Calculated properties

Measurements on CsCl (Pm-3m) find a volume of 35.04 Å³/atom (diffraction).
Q: What does optB88-vdW give for alpha-CsCl (space group Pm-3m, no. 221)?
A: The cell volume per atom is 35 Å³ per atom.

When SrTa2O6 (Pnma) is measured, the volume is 13.12 Å³/atom (diffraction).
Task: estimate the revPBE result for α-SrTa2O6.
Answer: cell volume per atom 14 Å³ per atom

Experimentally, FeSb2O4 (P42/mbc) has a volume of 15.58 Å³/atom (diffraction).
Task: estimate the revPBE result for FeSb2O4 (space group P42/mbc, no. 135).
Answer: cell volume per atom 17 Å³ per atom

As measured, ScCu (Pm-3m) has a volume of 17.26 Å³/atom (diffraction).
Q: What does RPBE give for CsCl-type ScCu?
A: The cell volume per atom is 18 Å³ per atom.

Task: estimate the PBE result for gamma-TiAl (space group P4/mmm).
Answer: cell volume per atom 16 Å³ per atom

Task: estimate the r2SCAN result for D019 YAl3.
Answer: cell volume per atom 20 Å³ per atom

Experiment gives MnAs (Pnma) a volume of 16.73 Å³/atom (diffraction).
Q: What does r²SCANh give for α-MnAs?
A: The cell volume per atom is 18 Å³ per atom.

In the lab, K2Mn(SO4)2·2H2O (P-1) shows a volume of 11.94 Å³/atom (diffraction).
Q: What does SCAN give for K2Mn(SO4)2·2H2O (space group P-1, no. 2)?
A: The cell volume per atom is 12 Å³ per atom.